Calculated properties

AgCdHgBSe4 (space group I-4), +1% uniaxial strain along [100] / DFT (PBEsol) / strain-induced change in total energy: 0.259 meV per atom / σ (uniaxial, tension positive): 0.365 GPa
tetragonal Ta-Co-Ni-Ga compound TaCoNiGa (space group P4_2/mmc, no. 131) / DFT (PBEsol) / volumetric mass density: 11.97 g/cm3 / mean NN distance: 2.551 Å
KCl2 (space group C2/m) / vdW-DF-cx / elastic Debye temperature θD: 180.6 K
rhombohedral Cs2Rb2KCuSb2 (space group R-3m, no. 166) / PBEsol+D3 / calculated smallest direct gap: 0.763 eV
CO2 (space group Fm-3m), at 6 GPa / DFT-LDA (remark: doubtful: it includes the strain energy of another functional's geometry) / enthalpy with the Cmce phase taken as zero: 3246 meV per atom
trigonal ZnPtF6 (zinc platinum fluoride) (space group P-31c, no. 163) / HISS / calculated smallest direct gap: 5.575 eV
monoclinic Sr2ZrHfO6 (strontium zirconium hafnium oxide) (space group P2_1/c, no. 14) / r2SCAN meta-GGA / mean bond length between the Hf site and its 6 nearest neighbours: 2.076 Å
orthorhombic TcPt3O6 (technetium platinum oxide) (space group Cmmm, no. 65) / HSE06 hybrid DFT / electronic density of states near the Fermi level (within about 0.2 eV): 0.169 states/eV per atom / modulus of rigidity (Hill average): 104.3 GPa / Hill-averaged Young's modulus: 275.7 GPa / Poisson's ratio (Voigt–Reuss–Hill average): 0.322 / longitudinal sound speed in the polycrystalline material: 5.844 km s⁻¹ / transverse elastic wave velocity in the polycrystal: 2.996 km s⁻¹
cubic KTaO3 (potassium tantalum oxide) (space group Pm-3m, no. 221) / HSE06 hybrid DFT / calculated smallest direct gap: 4.160 eV [observed: smallest direct gap = 4.15 eV (295 K, spectroscopic ellipsometry)]
monoclinic C7H5F2NO (space group P2_1, no. 4), at 2 GPa / DD-r²SCANH / calculated smallest direct gap: 6.427 eV
La2ScNi9 (space group R-3m) / DFT (PBEsol) / electronic density of states near the Fermi level (within about 0.4 eV): 0.970 states/eV per atom
tetragonal Hf-W-Mn compound Hf4WMn5 (space group P4/mmm, no. 123) / PBEsol+DMFT / highest long-lived on-site d-electron moment in the paramagnetic (PM) phase: 0.727 μB / largest instantaneous d-shell moment m_inst: 2.012 μB / quasiparticle mass enhancement 1/Z: 1.478
monoclinic PbPtO4 (lead platinum oxide) (space group P2/m, no. 10) / DFT (PBEsol) / elastic Debye temperature θD: 342.7 K
monoclinic Li6Mn5SbO12 (space group C2/m, no. 12) / r2SCAN meta-GGA / maximum local spin moment: 4.470 μB
rhombohedral LaMnP2 (lanthanum manganese phosphide) (space group R-3m, no. 166) / HSE06 hybrid DFT (remark: doubtful: it includes the strain energy of another functional's geometry) / formation energy: -0.91 eV per atom
tetragonal UCuP2 (uranium copper phosphide) (space group I4/mmm, no. 139) / r2SCAN meta-GGA / electronic density of states near the Fermi level (within about 0.2 eV): 0.645 states/eV per atom / spin polarisation near the Fermi level: 64.50 % / maximum local spin moment: 2.006 μB